Calculations on CdSiN2 (Pna21) with r²SCAN yield a theoretical band gap of 1.99 eV.
With r²SCAN, we obtain for the (110) surface of VCo3Ga2 (#123) (t_film = 7.6 Å) (remark: doubtful: the cells may be in different spin or electronic states, so their differences needn't come from the stated change) a density of states within about 0.2 eV of the Fermi level of 0.889 states/eV per atom.
Calculations on Nb3WSeTe7 (#8) with rVV10 yield a density of states within about 0.4 eV of the Fermi level of 0.657 states/eV per atom.
With HSE06, we obtain for the (100) surface of Na3TaS4 (#121) (t_film = 15.4 Å) a surface energy of 0.37 J/m².
With LDA, we obtain for NiAu4Cu2 (I4/mmm) a density of states within about 0.4 eV of the Fermi level of 0.482 states/eV per atom.
Calculations on the (001) surface of Ti6Ru5Ir (#71) (t_film = 6.5 Å) with r2SCAN+SOC (remark: doubtful: it includes the strain energy of another functional's geometry) yield a surface energy of 2.77 J/m².
Calculations on the point defect Ag_Rh (site 1 of 2) in Rh2CoAl4 (#123) (sublattice concentration 1/8) with r²SCAN yield a lattice constant a of 4.144 Å, a lattice constant c of 5.819 Å, a mean distance from the doped site to its 8 nearest neighbours of 2.585 Å and a change in volume per atom of 1.501 %.
Calculations on the point defect Sr_i^{0} in Sr2CaMoN4 (#31) (32-atom cell, chemical potentials of the pure elements) with LDA (remark: doubtful: it includes the strain energy of another functional's geometry) yield a formation energy of 1.36 eV.
With GGA-PBEsol, we obtain for a neutral Pt vacancy (11-fold site) in Pt2Zn3Sn2 (P63/mmc) (42-atom cell) a density of states within about 0.4 eV of the Fermi level of 0.282 states/eV per atom.
Calculations on In2Al4PSb5 (#1) with HISS yield a theoretical widest gap near the Fermi level of 1.349 eV and a theoretical gap between filled and empty levels of 1.349 eV.
Calculations on Mn3Fe2Ge3 (#193) with GGA-PBEsol yield a magnetic moment of 1.47 μB per atom.
Calculations on ScHfNi (#62) with GGA-PBEsol yield a bulk modulus of 109 GPa.
Calculations on the (010) surface of LaCrOSe2 (#12) (t_film = 5.8 Å) with HSE06 yield a magnetic moment of 0.73 μB per atom.
With MACE-MPA-0 (machine-learned potential), we obtain for the point defect Co_Ge^{0} in TiMnCoGe (#216) (32-atom cell, chemical potentials of the pure elements) a formation energy of 1.24 eV.
Calculations on LaPtAu3 (#44) with r²SCAN yield a density of states within about 0.4 eV of the Fermi level of 0.386 states/eV per atom, a shear modulus (Hill average) of 14.14 GPa, a Young's modulus (Hill average) of 40.75 GPa, a highest zone-centre vibration of the computed cell of 181.2 cm⁻¹, a Poisson's ratio (Hill average) of 0.441 and a longitudinal speed of sound in a polycrystal of 3.039 km/s.
Calculations on the (100) surface of PbSnSe2 (#129) (t_film = 8.7 Å) with HISS yield a theoretical band gap of 1.27 eV.
With MACE-MPA-0 (machine-learned potential), we obtain for the point defect Tl_Os^{0} in OsTlO3 (#148) (40-atom cell, chemical potentials of the pure elements) a formation energy of 0.52 eV.
With r²SCAN, we obtain for the (10-10) surface of Ti6N2O (#162) (t_film = 17.8 Å) a surface energy of 2.81 J/m².
Calculations on NiPt (#12) with HSE06 yield a density of states within about 0.4 eV of the Fermi level of 0.382 states/eV per atom, a spin polarisation near the Fermi level of -34.17 % and a largest spin moment on one atom of 1.207 μB. Experiment gives Ni0.5Pt0.5 (alloy, Fm-3m) an ordered moment of 0.28 μB (for Ni, magnetic diffuse neutron scattering).
With SOGGA, we obtain for the point defect Va_O^{0} (site 3 of 4) in CaCuW2O8 (#2) (supercell size: 36 atoms) a net spin moment of the cell of 1.003 μB and a largest spin moment on one atom of 0.471 μB.
Calculations on the (100) surface of MgCd2Hg2S5 (I-4m2) (8.3 Å film) with HISS+SOC yield an ionization energy of 6.76 eV.
With HSE06, we obtain for the point defect Br_Se (site 3 of 3) in MgCd3Se3Te (#156) (sublattice concentration 1/12) a theoretical widest gap near the Fermi level of 0.938 eV and a theoretical gap between filled and empty levels of 0.000 eV.
With HSE06, we obtain for BaCuSbSe3 (#11) a volume of 27.4 Å³ per atom.
With HSE06, we obtain for the point defect Al_Zn (4-fold site) in Ba2Zn3In2 (#12) (sublattice concentration 1/12) a density of states within about 0.4 eV of the Fermi level of 0.572 states/eV per atom.